Computed values

* cubic Si$_{3}$N$_{4}$: PBE+D4 (remark: doubtful: it includes the strain energy of another functional's geometry) E$_{f}$ -1.17 eV atom⁻¹ [experiment: formation enthalpy = -776 kJ/mol, or -1.149 eV/atom (powder, oxide melt drop solution calorimetry)]
* InBaRbP$_{2}$ (#115): PET-MAD-S 1.6 (machine-learned potential) E$_{f}$ -0.46 eV atom⁻¹
* Mg3GeO4 (Cmmm): MACE-MPA-0 (machine-learned potential) E$_{f}$ -2.22 eV atom⁻¹
* CuCr$_{3}$N (#221): PET-OMat-S (machine-learned potential) E$_{f}$ -0.11 eV atom⁻¹
* Zr$_{2}$YKO$_{6}$ (#123): PBE E$_{f}$ -3.10 eV atom⁻¹
* NaLiS2 (P63/mmc): PBE E$_{f}$ -0.89 eV atom⁻¹
* K$_{2}$TeBrF$_{6}$ (#225): WC (remark: doubtful: it includes the strain energy of another functional's geometry) E$_{f}$ -2.02 eV atom⁻¹
* CrVSi$_{2}$ (#4): PET-OMat-S (machine-learned potential) E$_{f}$ -0.36 eV atom⁻¹
* VZrN (#31): MACE-MPA-0 (machine-learned potential) E$_{f}$ -0.99 eV atom⁻¹
* ordered TiSi$_{0.5}$Ge$_{1.5}$ (#7): PBEsol E$_{f}$ -0.54 eV atom⁻¹
* InAu$_{4}$Ag (#187): PET-OMat-S (machine-learned potential) E$_{f}$ -0.07 eV atom⁻¹
* SnGe$_{2}$O$_{6}$ (#21): PW91 (remark: doubtful: it includes the strain energy of another functional's geometry) E$_{f}$ -1.41 eV atom⁻¹
* ordered Sc$_{0.75}$In$_{0.25}$N (#47): optB88-vdW (remark: doubtful: it includes the strain energy of another functional's geometry) E$_{f}$ -1.80 eV atom⁻¹
* Pb2Bi2Te5 (R3m): PET-OMAD-S (machine-learned potential) (remark: doubtful: it includes the strain energy of another functional's geometry) E$_{f}$ -0.24 eV atom⁻¹ [experiment: Pb2Bi2Te5 (P-3m1): formation enthalpy = -225 kJ/mol]
* ordered Sb$_{2}$S$_{1.5}$Te$_{1.5}$ (#12): r²SCAN+D3(BJ) (remark: doubtful: it includes the strain energy of another functional's geometry) E$_{f}$ -0.17 eV atom⁻¹
* ordered AlP$_{0.5}$As$_{0.5}$ (#160): rSCAN E$_{f}$ -0.70 eV atom⁻¹
* B3SbN2As2 (P3m1): r2SCAN (remark: doubtful: it includes the strain energy of another functional's geometry) E$_{f}$ 0.22 eV atom⁻¹
* MoRu2Co3 (P3m1): PW91 (remark: doubtful: it includes the strain energy of another functional's geometry) E$_{f}$ 0.18 eV atom⁻¹
* Lu$_{2}$YTiO$_{6}$ (#155): SevenNet-l3i5+D3(BJ) (machine-learned potential) E$_{f}$ -3.27 eV atom⁻¹
* CdSn$_{2}$O$_{3}$ (#129): MACE-MPA-0 (machine-learned potential) (remark: doubtful: it includes the strain energy of another functional's geometry) E$_{f}$ -1.20 eV atom⁻¹
* MoCoSc$_{2}$O$_{6}$ (#12): PBE (remark: doubtful) E$_{f}$ -2.30 eV atom⁻¹
* TaNbP2 (P3m1): RPBE (remark: doubtful: it includes the strain energy of another functional's geometry) E$_{f}$ -0.15 eV atom⁻¹
* Sn$_{2}$GeSi$_{3}$N$_{8}$ (#6): PET-OMat-S (machine-learned potential) E$_{f}$ -0.38 eV atom⁻¹
* ordered In$_{0.75}$Ga$_{0.25}$N (#215): PBE (remark: doubtful: it includes the strain energy of another functional's geometry) E$_{f}$ 0.03 eV atom⁻¹